In experiments on Ge2ON2 (Cmc21), the volume is 13.68 Å³/atom (diffraction). Calculations on Ge2ON2 in No. 36 with HSE06 yield a volume of 13.9 Å3/atom.

In the lab, MgCu2 (Fd-3m) shows a volume of 14.42 Å³/atom (diffraction). With PBEsol, we obtain for MgCu2 Laves phase a volume of 13.9 Å3/atom.

Experiment gives AgInS2 (R-3m) a volume of 19.76 Å³/atom (diffraction). Calculations on AgInS2 in No. 92 with r2SCAN yield a volume of 25.8 Å3/atom.

Calculations on Cs7Cu7O12(O2)2 in No. 12 with r²SCAN+U yield a volume of 24.1 Å3/atom.

With r2SCAN, we obtain for MnCoGe in No. 62 a volume of 13.0 Å3/atom.

With r2SCAN, we obtain for NaB5C10N5 in Cm a volume of 9.8 Å3/atom.

With r2SCAN, we obtain for Na8Al4Ta3NbO20 in No. 11 a volume of 12.0 Å3/atom.

Calculations on CsK2TaTe4 in No. 62 with r²SCAN+rVV10 yield a volume of 40.8 Å3/atom.

Calculations on AuS in No. 14 with r²SCAN+rVV10 yield a volume of 21.0 Å3/atom.

With r2SCAN, we obtain for TbGaH2 in No. 63 a volume of 12.0 Å3/atom.

With HSE06, we obtain for La3ThO5N in No. 164 a volume of 16.3 Å3/atom.

With r2SCAN, we obtain for Ag4AsPSe6 in No. 8 a volume of 24.9 Å3/atom.

Calculations on BaGeAs2 in No. 15 with HSE06+D3 yield a volume of 27.0 Å3/atom.

Calculations on MgTa2O4 in No. 60 with r2SCAN yield a volume of 11.1 Å3/atom.

Calculations on Ag2Zn2SiO5 in No. 5 with r2SCAN yield a volume of 12.5 Å3/atom.

With r2SCAN, we obtain for BaSnTe2 in No. 166 a volume of 38.4 Å3/atom.

With r²SCAN+rVV10, we obtain for Tl5VO5 in No. 1 a volume of 20.0 Å3/atom.

Calculations on Zn2PdO3 in No. 131 with r2SCAN yield a volume of 12.1 Å3/atom.

With r²SCAN+rVV10, we obtain for Mg7Sn2Sb2 in No. 227 a volume of 27.1 Å3/atom.

With PBE0, we obtain for Lu2HfO5 in Cmcm a volume of 14.9 Å3/atom.

In the lab, Ba2MgWO6 (Fm-3m) shows a volume of 13.35 Å³/atom (diffraction). With r²SCANh, we obtain for double perovskite Ba2MgWO6 in Fm-3m a volume of 13.3 Å3/atom.

With r²SCAN+rVV10, we obtain for PbLuMn2Te8 in Amm2 a volume of 32.1 Å3/atom.

With vdW-DF3-opt2, we obtain for MgN2 in No. 166 a volume of 10.3 Å3/atom.

With r2SCAN, we obtain for Y2SnO2S2 in R-3m a volume of 18.7 Å3/atom.